DFT results

## trigonal Ga3AlP2N2 (space group P3m1, trigonal)
PET-MAD-S 1.6 (machine-learned potential) results
volume: 15.6 Å³ per atom

## tetragonal ScNbO4 (space group P-4m2, tetragonal), on the lattice of YNbO4
PW91 results
computed smallest direct gap: 2.073 eV
expt.: ScNbO4 (P2/c): optical gap 4.8 eV (from a fit with excitons, not a Tauc plot, at room temperature, by diffuse reflectance, on a powder)

## CdZnGa4O8 (space group F-43m), at 20 GPa
HSE06@PBE results
computed smallest direct gap: 4.225 eV

## tetragonal Pb2CdSeTe2 (space group I4mm, tetragonal), +1% biaxial strain in the (001) plane
r2SCAN meta-GGA results
energy relative to the unstrained cell: 1.817 meV/atom
mean in-plane stress, positive in tension: 1.016 GPa

## trigonal Be2Cd2HgSe5 (space group P3m1, trigonal)
PBE+D3(BJ) results
remark: doubtful: it includes the strain energy of another functional's geometry
formation energy: -0.43 eV per atom

## tetragonal Fe9Ga2Si (space group I4/mmm, tetragonal)
PET-OMat-S (machine-learned potential) results
shear modulus (Hill average): 56.02 GPa
Young's modulus (Hill average): 146.6 GPa
elastic constant C11: 264.1 GPa
elastic constant C12: 13.52 GPa
elastic constant C13: 118.5 GPa
elastic constant C33: 131.6 GPa

## trigonal Ge2SbScS5 (space group P3m1, trigonal)
rev-vdW-DF2 results
remark: doubtful
electron effective mass: 0.76 electron masses

## Li3AsO4 (space group Pmn21), +1.5% biaxial strain in the (001) plane
r2SCAN+D4 results
remark: doubtful
hole mass (harmonic mean over directions): 2.977 m_e

## C11b TaNi2, +0.75% biaxial strain in the (100) plane
PW91 results
computed band gap: 0.00 eV

## cubic FeNi2Se4 (space group Fd-3m, cubic), on the lattice of FeNi2S4
DFT (PBEsol) results
density of states within about 0.4 eV of the Fermi level: 0.422 states/eV per atom

## YGaAl2N4 (space group C2/m), +0.5% uniaxial strain along [100]
HSE06@PBE results
computed smallest direct gap: 3.156 eV

## tetragonal BaMnSb2 (space group I4/mmm, tetragonal), +1% uniaxial strain along [110]
DFT (PBEsol) results
lattice constant a: 4.404 Å
lattice constant c: 24.00 Å
density: 6.218 g/cm³
mean distance to the nearest neighbour: 3.000 Å
shortest distance from Ba to its first shell of neighbours: 3.529 Å
longest distance from Ba to its first shell of neighbours: 3.912 Å
expt.: unstrained BaMnSb2 (D023, I4/mmm): a = 4.53, c = 24.34 Å

## tetragonal Mn2IrPd (space group P4/mmm, tetragonal)
DFT (PBE) results
density: 12.02 g/cm³
mean distance to the nearest neighbour: 2.664 Å
lattice constant a: 2.779 Å
lattice constant c: 7.305 Å
mean distance from the Ir site to its 12 nearest neighbours: 2.690 Å

## cubic La2O3 (space group Ia-3)
DFT (PBEsol) results
static dielectric constant: 17.3
expt.: La2O3 (Ia-3): static permittivity 16 (film, 9 nm, MOS capacitance at room temperature)

## MoWCo6 (space group P-6m2)
DFT (PBEsol) results
volume: 11.1 Å³ per atom

## HfZrMn4 (space group P63mc), spins ferromagnetic
DFT (PBEsol) results
computed band gap: 0.00 eV

## orthorhombic SnSi2O6 (space group C222, orthorhombic), at 2.5 GPa
DFT (PBE) results
longest distance from Sn to its first shell of neighbours: 1.937 Å
change in volume: -3.013 %

## cubic NaMgNdHg (space group F-43m, cubic), +1% uniaxial strain along [001]
DFT (PBEsol) results
remark: not the ground state
magnetic moment: 1.03 μB per atom

## Ca2ScNbO6 (space group P4/mmm)
DFT (PBEsol) results
formation energy: -3.06 eV per atom

## orthorhombic KBaVO3 (space group Cmce, orthorhombic)
r2SCAN meta-GGA results
magnetic moment: 0.00 μB per atom

## triclinic Zr2HfTiO8 (space group P1, triclinic), +0.5% biaxial strain in the (100) plane
DFT-LDA results
electron effective mass: 2.25 electron masses

## tetragonal Na2Mn2PAs (space group P4mm, tetragonal)
DFT (PBEsol) results
volume: 18.3 Å³ per atom

## orthorhombic Cd2MnO4 (space group Fmmm, orthorhombic)
revPBE results
largest spin moment on one atom: 2.236 μB

## α-Ta
DFT (PBE) results
bulk modulus: 197 GPa
expt.: bulk modulus 196 GPa (single crystal, 298 K, ultrasonic pulse superposition)